Task: estimate the vdW-DF3-opt1 result for a (100) film of YZrGe (about 8 Å thick (on the ordered crystal's own axes), with La for the outermost Y).
Answer: work function Φ 3.26 eV

Q: What does r²SCAN give for S_O in Al₂Ca₆O (space group C2/m) (1 in 4)?
A: The substitutional energy is 2.49 eV.

Q: What does r²SCAN give for neutral V_O (site 1 of 2) in GaNiLa₂O₆ (space group C2/m) (40-atom cell) (remark: doubtful: the cell isn't fully relaxed)?
A: The net spin magnetization integrated over the cell is 6 Bohr magnetons and the maximum spin magnetic moment on a single atom is 1.568 Bohr magnetons.

Task: estimate the MACE-MPA-0 (machine-learned potential) result for Ir3Zn (space group P-6m2).
Answer: compression modulus 293 GPa

Q: What does r²SCAN give for Ga substituting for In in InSn (space group P-6m2) (1 in 18) (remark: doubtful)?
A: The electronic DOS in a window of about ±0.4 eV centered on the Fermi energy is 0.460 states/eV per atom.

Q: What does HSE give for the (112̄0) surface plane of Co₃Fe (space group R3̄m) (7.4 Å film)?
A: The electronic DOS in a window of about ±0.2 eV centered on the Fermi energy is 0.223 states/eV per atom, the spin polarization near the Fermi level is 16.37 % and the maximum spin magnetic moment on a single atom is 3.382 Bohr magnetons.

Q: What does DFT-LDA give for neutral Oᵢ in WC-type ZrSe (54-atom cell, Se-rich) (remark: doubtful: it includes the strain energy of another functional's geometry)?
A: The E_form is -4.57 eV.

Task: estimate the PET-MAD-S 1.6 (machine-learned potential) result for RuNb₄Ta₅ (space group P4/mmm).
Answer: E_f -0.10 eV per atom

Q: What does r²SCAN give for Ir₄Ca₄SO₁₃ (space group P1) (close pair)?
A: The minimum distance between the two sulfur atoms is 2.700 angstrom.

Q: What does HSE give for Mg substituting for In (site 5 of 5) in In5SnSb3Te (space group P1) (1 in 15) (remark: doubtful: it includes the strain energy of another functional's geometry)?
A: The substitutional energy is 0.05 eV.

Q: What does GGA-PBEsol give for a (110) slab of Al₂Pd (about 15 Å thick)?
A: The work function Φ is 4.52 eV.

Task: estimate the r²SCAN result for the (101) surface plane of AgPtZr₄ (space group P4/mmm) (9.5 Å film).
Answer: electronic DOS in a window of about ±0.2 eV centered on the Fermi energy 0.798 states/eV per atom

Task: estimate the GGA-PBEsol result for the (110) surface plane of Al₃Ag₄ (space group C2/m) (8.3 Å film).
Answer: average nearest-neighbour interatomic distance 2.667 angstrom, slab thickness between the outermost nuclei 7.489 angstrom and shortest interatomic distance 2.619 angstrom

Q: What does GGA-PBEsol give for the (112̄0) surface plane of Zn₂Cd₃SeTe₄ (space group R3m) (4.4 Å film)?
A: The ionization potential is 5.45 eV.

Task: estimate the SOGGA result for the (101̄0) surface plane of Bi₂SnZr₆ (space group P6̄2m) (13.3 Å film).
Answer: work function Φ 3.62 eV

Task: estimate the HSE result for Ag substituting for Ta in Ta2AlC MAX phase (space group P63/mmc) (1 in 16).
Answer: electronic DOS in a window of about ±0.4 eV centered on the Fermi energy 0.261 states/eV per atom

Task: estimate the r²SCAN result for the (100) surface plane of NiRhFeMo (space group I4̄m2) (5.5 Å film).
Answer: work function Φ 4.56 eV

Task: estimate the r²SCAN result for PbCoIrO₆ (space group P3̄1m) (remark: doubtful).
Answer: electronic DOS in a window of about ±0.4 eV centered on the Fermi energy 0.608 states/eV per atom and spin polarization near the Fermi level -22.15 %

Q: What does DFT-LDA give for the (11-20) surface of Zn3Al (space group R-3m) (7.0 Å film)?
A: The electronic DOS in a window of about ±0.2 eV centered on the Fermi energy is 0.398 states/eV per atom.

Q: What does r²SCAN give for Rh₂MnSc (space group Fm3̄m)?
A: The E_f is -0.80 eV per atom.

As measured, undoped RbAuI4O12 (C2) has a band gap of 2.5 eV.
Task: estimate the HSE result for a neutral Au interstitial in RbAuI4O12 (space group P1) (36-atom cell).
Answer: calculated largest eigenvalue gap in the neighborhood of the Fermi level 2.095 eV, calculated energy separation between the highest filled and lowest empty states 2.095 eV, net spin magnetization integrated over the cell 1 Bohr magnetons and maximum spin magnetic moment on a single atom 0.558 Bohr magnetons

Task: estimate the GGA-PBEsol result for the (101) surface of MnAl (space group P4/mmm) (10.7 Å film).
Answer: work function Φ 4.67 eV

Q: What does HSE12 give for the (101̄0) surface plane of AlGa₂Pt₂ (space group P3̄m1) (11.0 Å film) (remark: doubtful: it includes the strain energy of another functional's geometry)?
A: The surface energy is 1.71 J/m^2.

Q: What does r²SCAN give for a neutral O interstitial in In2AsSb (space group Pmc21) (32-atom cell, from the pure elements)?
A: The E_form is -1.07 eV.